When cubic Li2MgCd (Fm-3m, no. 225) is calculated with r2SCAN, the volume is 18 Å³/atom. We ran PBE on cubic LiCu2Si (Fm-3m, no. 225) and found that its volume is 12 Å³/atom. When it is measured, the volume is 12.04 Å³/atom (diffraction). We ran r2SCAN on rhombohedral AuSb4 (R-3m, no. 166) and found that its volume is 28 Å³/atom. When trigonal BCN (P3m1, no. 156) is calculated with r2SCAN, the volume is 6 Å³/atom. We ran HSE06 on orthorhombic BaS2O3 (Pnma, no. 62) and found that its volume is 17 Å³/atom. We ran r2SCAN on orthorhombic LuCrC2 (Pnma, no. 62) and found that its volume is 11 Å³/atom. When tetragonal Au4Sn5 (I4/m, no. 87) is calculated with PBEsol, the volume is 25 Å³/atom. When CrB-type SrGe (Cmcm) is calculated with r2SCAN, the volume is 29 Å³/atom. Experiment gives it a volume of 28.46 Å³/atom (diffraction). We ran r2SCAN+D3 on trigonal Ca3TeBr4 (P-3m1, no. 164) and found that its volume is 32 Å³/atom. We ran r2SCAN+rVV10 on trigonal InGaS3 (P3m1, no. 156) and found that its volume is 22 Å³/atom. We ran r2SCAN on cubic Li2ZrTl (Fm-3m, no. 225) and found that its volume is 18 Å³/atom. When RbSnCl3 (P21/c) is calculated with r2SCAN+rVV10, the volume is 31 Å³/atom. We ran r2SCAN on orthorhombic SrHgSi (Imma, no. 74) and found that its volume is 26 Å³/atom. We ran r2SCAN+rVV10 on rhombohedral Ca2RuRh3 (R-3m, no. 166) and found that its volume is 18 Å³/atom. When cubic PtSnSe (P213, no. 198) is calculated with r2SCAN, the volume is 21 Å³/atom. When cubic Cu3NbSe2S2 (F-43m, no. 216) is calculated with r2SCAN+rVV10, the volume is 21 Å³/atom. We ran r2SCAN on trigonal scandium oxysulphide (P-3m1, no. 164) and found that its volume is 14 Å³/atom. Experiment gives Sc2O2S (P63/mmc) a volume of 13.43 Å³/atom (diffraction). We ran r2SCAN+rVV10 on tetragonal Nb5Ni4P4 (I4/m, no. 87) and found that its volume is 13 Å³/atom. We ran HSE06+D3 on tetragonal AgGaBr4 (P-42c, no. 112) and found that its volume is 32 Å³/atom. We ran r2SCAN on CsCuO (Cmcm) and found that its volume is 26 Å³/atom. When CsCuO (Cmcm) is measured, the volume is 25.60 Å³/atom (diffraction). We ran r2SCAN on monoclinic TiPN3 (Cc, no. 9) and found that its volume is 13 Å³/atom. When L12 MnNi3 (Pm-3m) is calculated with r2SCAN, the volume is 11 Å³/atom. As measured, MnNi3 (Pm-3m) has a volume of 11.60 Å³/atom (diffraction). When monoclinic KCaBO3 (C2/m, no. 12) is calculated with r2SCAN, the volume is 13 Å³/atom. We ran r2SCAN+D4 on monoclinic SiHI (P21/m, no. 11) and found that its volume is 27 Å³/atom.